Formula, Space group, System, Theory, Remark, Highest zone-center phonon frequency [cm⁻¹], expt.
molybdenum phosphide (MoP), "I4_1md, no. 109", lattice fixed to that of TaP, PBEsol, without LO-TO splitting, 397, "unstrained MoP (P-6m2): highest zone-centre phonon = 409 cm⁻¹ (single crystal, Raman at room temperature)"
C1 N1 Ti1 V1, "P3m1, no. 156", -, MACE-MPA-0 (machine-learned potential), without LO-TO splitting, 658, -
Au1 Cu1 In1, "F-43m, no. 216", -, PET-MAD-S 1.6 (machine-learned potential), without LO-TO splitting, 150, -
Li1 Mg1 Pd1 Sn1, "F-43m, no. 216", -, PBEsol, without LO-TO splitting, 351, -
Hg1 Mg1 Se1 Te1, "Pmm2, no. 25", -, PBEsol, without LO-TO splitting, 272, -
Co1 Ga3, "P4/mmm, no. 123", -, PBEsol, without LO-TO splitting, 230, -
LaOCl, P4/nmm, at 4.5 GPa, PBEsol, without LO-TO splitting, 477, -
beryllium (Be), "P6_3/mmc, no. 194", 10 GPa, PBEsol, without LO-TO splitting, 763, -
hexagonal close-packed lutetium, -, -, PBEsol, without LO-TO splitting, 126, -
Ga1 Ge1 Li1, "F-43m, no. 216", -, PBEsol, without LO-TO splitting, 312, -
Ta2WN3, P-62m, -, r²SCAN, without LO-TO splitting, 666, -
I1 Mg2 P1, "R-3m, no. 166", -, PET-OMAD-S (machine-learned potential), without LO-TO splitting, 303, -
Rh1 Ru1, "P-3m1, no. 164", -, PET-OMAD-S (machine-learned potential), without LO-TO splitting, 265, -
diplatinum silicide (Pt2Si), "I4/mmm, no. 139", biaxially strained by -3% in the (001) plane, r²SCAN, without LO-TO splitting, 355, -
rock-salt indium nitride, -, -, PET-OMAD-S (machine-learned potential), without LO-TO splitting, 296, "InN (F-43m): highest zone-centre phonon = 457 cm⁻¹ (film, Raman scattering)"
O3-NaRhO2, -, biaxially strained by -3% in the (0001) plane, PBEsol, without LO-TO splitting, 537, -
Cd1 Hg1 Te3 Zn1, "P3m1, no. 156", -, PBEsol, without LO-TO splitting, 178, -
TiNi2Al, Fm-3m, -, PBEsol, without LO-TO splitting, 328, -
Al1 In1 N3 Sc1, "P3m1, no. 156", uniaxial [0001] strain of +1%, PET-OMat-S (machine-learned potential), without LO-TO splitting, 638, -
fluorite-type AuIn2, -, biaxially strained by +3% in the (111) plane, PBEsol, without LO-TO splitting, 122, -
WAl5, P6322, -, PBEsol, without LO-TO splitting, 411, -
Al1 Cu1 Hf2, "P4/mmm, no. 123", -, PBE, without LO-TO splitting, 288, -
rock-salt SrS, Fm-3m, +4.5% biaxial strain in the (111) plane, PBEsol, without LO-TO splitting, 164, "unstrained SrS (NaCl type, Fm-3m): zone-centre TO phonon = 194 cm⁻¹"
Ga2 In1 P3, "I-4m2, no. 119", -, PET-OMAD-S (machine-learned potential), without LO-TO splitting, 348, -
L21 ScPd2In, -, -, PBEsol, without LO-TO splitting, 215, -
Mo2Al3, I4/mmm, -, PBEsol, without LO-TO splitting, 345, -
tetragonal YC2, I4/mmm, -1% uniaxial strain along [001], PET-OMat-S (machine-learned potential), without LO-TO splitting, 1655, -
fluorite-type nickel disilicide, -, applied [001]–[110] shear of +4.5%, PBE, without LO-TO splitting, 328, -
HfWN2, P-6m2, -, r²SCAN, without LO-TO splitting, 611, -
marcasite-type iron diselenide, "Pnnm, no. 58", -, PBEsol, without LO-TO splitting, 327, -
ordered Mg0.5Zn0.5O, "R-3m, no. 166", uniaxial [1-100] strain of +0.8%, rigid-ion Morse (force field), without LO-TO splitting, 703, -
Nb1 W1, "Pm-3m, no. 221", -, PET-OMAD-S (machine-learned potential), without LO-TO splitting, 234, -